First-principles data

SnPt3Te8 in C2/m
functional: DFT-HSE06
calculated bandgap: 0.00 eV

Mg2InAl2 in P2/m
functional: DFT-HSE06
calculated bandgap: 0.00 eV

SO2 in Aea2, +1.6% uniaxial deformation along [100]
functional: rev-vdW-DF2
calculated bandgap: 2.50 eV

GeI3 in R-3, -3% biaxial strain parallel to (10-10)
functional: GW (G0W0 from r2SCAN)
calculated bandgap: 3.73 eV

Hf4NbN4 in I4/m, P = 20 GPa
functional: DFT (LDA)
calculated bandgap: 0.00 eV

TiGe3 in Cmcm, at the lattice parameters of ScGe3
functional: DFT-HSE06
calculated bandgap: 0.00 eV

In6P3AsSb2 in P3m1, -1% uniaxial deformation along [0001]
functional: M06-HF
calculated bandgap: 4.28 eV

In2TeSe in P-3m1
functional: GW (G0W0 from r2SCAN)
calculated bandgap: 1.04 eV

α-BaCu2Se2
functional: DFT-r2SCAN
calculated bandgap: 1.00 eV
experiment: optical gap = 1.8 eV (roughly, at room temperature, by optical transmission and diffuse reflectance, on a polycrystal)

K2O in R-3m
functional: rev-vdW-DF2
calculated bandgap: 0.89 eV

pyrite PtN2, -1% biaxial strain parallel to (111)
functional: DFT-r2SCAN
calculated bandgap: 1.68 eV

C2H6Zn in P21/c, at 1 GPa
functional: HSE06+D3
calculated bandgap: 5.57 eV

C8H7ClO2Ru in P-1
functional: B1WC
calculated bandgap: 3.95 eV

WTiMo2Te8 in Imm2, +1.2% uniaxial deformation along [010]
functional: rev-vdW-DF2
calculated bandgap: 0.00 eV

Sb3AsS6 in P21/m
functional: HSE06+D3(BJ)
calculated bandgap: 0.74 eV

CdZn3Se3Te in R3m
functional: DFT-HSE06
calculated bandgap: 1.78 eV

LuGaO3 in Pm-3m
functional: DFT-PBEsol
calculated bandgap: 2.97 eV

SiSSe in P21/c, -2% uniaxial strain along [001]
functional: r2SCAN+D3(BJ)
calculated bandgap: 3.03 eV

NiAs-type MgTe, +1.5% biaxial strain parallel to (0001)
functional: DFT-HSE06
calculated bandgap: 1.35 eV
experiment: unstrained MgTe (phase not stated): band gap = 3.49 eV

SnMoS2Se2 in Pm, at 4 GPa
functional: rVV10
calculated bandgap: 0.00 eV

HfNb3N4 in C2/m
functional: DFT-r2SCAN
calculated bandgap: 0.00 eV

LaYSbBi in R3m, +2% uniaxial deformation along [11-20]
functional: DFT-HSE06
calculated bandgap: 0.00 eV

Mg3CdSn2Se6 in P4mm
functional: vdW-DF2
calculated bandgap: 0.00 eV

Ca6SnSiO2 in P4/mmm, P4/mmm order with 67% unlike pairs
functional: DFT-HSE06
calculated bandgap: 0.42 eV